crystal & space group & functional & result & experimental value \\
\hline
Sn$_3$Sb$_2$ & P$\bar{3}$m1, no. 164 & r²SCAN & density ρ 6.486 g/cc; average nearest-neighbor distance 3.133 Å; lattice parameter a 5.302 Å; lattice parameter c 6.308 Å; average distance from the Sn site to its first coordination shell 3.224 Å & - \\
WRu$_3$AlGa & I4/mmm, no. 139 & GGA-PBEsol & density ρ 11.78 g/cc; average nearest-neighbor distance 2.599 Å; lattice parameter a 4.244 Å; lattice parameter c 18.28 Å; average distance from Al to its 14 nearest neighbors 2.772 Å; average distance from Ga to its 14 nearest neighbors 2.771 Å & - \\
BeC$_2$ & P4$_2$/mnm, no. 136 & r²SCAN+rVV10 & density ρ 1.905 g/cc; average nearest-neighbor distance 1.414 Å; lattice parameter a 3.349 Å; lattice parameter c 5.135 Å; mean distance between the beryllium site and the 2 closest atoms 1.743 Å & - \\
TlGaSSe & C2/m, no. 12 & r²SCAN+rVV10 & density ρ 6.499 g/cc; average nearest-neighbor distance 2.528 Å; lattice parameter a 10.73 Å; cell parameter along the b axis 3.901 Å; lattice parameter c 9.972 Å; cell angle beta (conventional cell) 109.5 ° & - \\
Nb2Ga5Pd & C222 & r²SCAN & density ρ 8.437 g/cc; average nearest-neighbor distance 2.661 Å; lattice parameter a 5.314 Å; cell parameter along the b axis 8.860 Å; lattice parameter c 5.358 Å; average distance from Pd to its 12 nearest neighbors 2.829 Å & - \\
Rb$_2$SO$_2$F$_4$ & I4/mmm, no. 139 & r²SCAN & density ρ 3.460 g/cc; average nearest-neighbor distance 1.950 Å; lattice parameter a 5.889 Å; lattice parameter c 8.605 Å; mean distance between the sulfur site and the 6 closest atoms 1.674 Å & - \\
anti-Ruddlesden–Popper Ca$_4$As$_2$O & I4/mmm, no. 139 & r²SCAN & density ρ 3.401 g/cc; average nearest-neighbor distance 2.572 Å; lattice parameter a 4.547 Å; lattice parameter c 15.40 Å; mean distance between the arsenic site and the 9 closest atoms 3.155 Å & a = 4.537 Å \\
Ru$_2$CuAg & Pmmm, no. 47 & GGA-PBEsol & density ρ 11.20 g/cc; average nearest-neighbor distance 2.466 Å; lattice parameter a 2.613 Å; cell parameter along the b axis 4.116 Å; lattice parameter c 5.151 Å; mean distance between the copper site and the 12 closest atoms 2.670 Å & - \\